First-principles data

## SrHfPd<sub>2</sub> [P4/mmm, no. 123]
r2SCAN results
formation energy from the elements: -0.62 eV atom⁻¹

## Ba<sub>3</sub>Ru<sub>2</sub>O<sub>7</sub> [I4/mmm, no. 139]
r2SCAN results
mean atomic volume: 14.4 Å^3/atom

## Ca2IrN [Cmcm]
LDA results
formation energy from the elements: -0.54 eV atom⁻¹

## Rh<sub>2</sub>AuZn<sub>2</sub> [Pmma, no. 51]
r2SCAN results
formation energy from the elements: -0.30 eV atom⁻¹

## BaSrSc<sub>8</sub>Os<sub>6</sub>Sb<sub>2</sub> [P4mm, no. 99]
r2SCAN results
magnetic moment per atom: 0.00 Bohr magnetons per atom

## Sr3LaZnRuO8 [Amm2], (100) surface
r2SCAN results
remark: may be polar
surface energy γ: 1.13 J m-2

## NaSr<sub>4</sub>SiS<sub>4</sub> [C2, no. 5]
r²SCANh results
formation energy from the elements: -1.97 eV atom⁻¹

## GeTa<sub>2</sub>Te<sub>4</sub> [P2<sub>1</sub>/c, no. 14], neutral vacancy on the Ge sublattice
r²SCAN+rVV10 results
total magnetic moment difference (cell with one vacancy minus perfect cell): 0.00 Bohr magnetons

## PbMg4Zn14Sn3Te2O32 [C2]
r2SCAN results
crystal density: 6.09 g/cc
energy relative to the most stable decomposition products: 17 meV per atom
cohesive energy E<sub>c</sub>: 4.19 eV atom⁻¹

## Lu2Mg3Pb3 [P63/mcm]
r2SCAN results
crystal density: 8.13 g/cc
energy relative to the most stable decomposition products: 46 meV per atom
cohesive energy E<sub>c</sub>: 3.10 eV atom⁻¹
density of states at the Fermi level: 0.15 per eV per atom

## Zr<sub>3</sub>WRe<sub>5</sub> [Cmcm, no. 63]
r2SCAN results
mean atomic volume: 17.6 Å^3/atom

## KSr4GdYAl(BO3)6 [P1]
HSE06 results
computed energy band gap: 6.71 eV

## Zn<sub>2</sub>SnGeN<sub>4</sub> [Pmn2<sub>1</sub>, no. 31]
r²SCAN+rVV10 results
shear modulus μ: 84 GPa
Young's modulus of elasticity: 216 GPa

## LiPbB5O10 [P21/c]
HSE06 results
computed E<sub>g</sub> (direct): 1.87 eV

## Cs3Ag14Cd10 [P-3]
r²SCAN+rVV10 results
mean atomic volume: 27.5 Å^3/atom

## Ta3AlSi5 [C2]
PBEsol results
magnetic moment per atom: 0.00 Bohr magnetons per atom

## ScGeTe<sub>3</sub> [R-3, no. 148]
the study of doping limits (r²SCAN+rVV10, against HSE06's band edges) results
p-type Fermi-level pinning energy above the valence-band maximum: 0.05 eV
n-type doping limit below the CBM: -0.13 eV

## SrTa2O6 [Fm-3m], (100) surface
r2SCAN results
surface energy γ: 1.19 J m-2

## KNa2AuO2 [C2/c]
r2SCAN results
mean atomic volume: 18.9 Å^3/atom
experiment: KNa2AuO2 (Pnnm): volume 18.71 Å³/atom (diffraction)

## Zr<sub>5</sub>As<sub>3</sub>O [P6<sub>3</sub>/mcm, no. 193]
PBEsol results
bulk modulus B: 160 GPa

## ScSbS<sub>3</sub> [P2<sub>1</sub>/m, no. 11]
DD-RSH-CAM with spin-orbit coupling results
computed energy band gap: 1.50 eV

## PbSnP<sub>4</sub>N<sub>8</sub> [R3m, no. 160], Si substituting for P
the study of a defect (r²SCAN+rVV10, against HSE06's band edges, with one trapped carrier's self-interaction removed) results
defect formation energy at mid-gap under the most favorable growth conditions: 0.91 eV

## NaZr<sub>3</sub>O<sub>2</sub>N<sub>2</sub> [P6<sub>3</sub>/mmc, no. 194]
r2SCAN results
shear modulus μ: 103 GPa
Young's modulus of elasticity: 254 GPa

## CaCd(AsO<sub>4</sub>)(OH) [C2/c, no. 15]
HSE06 results
computed energy band gap: 4.54 eV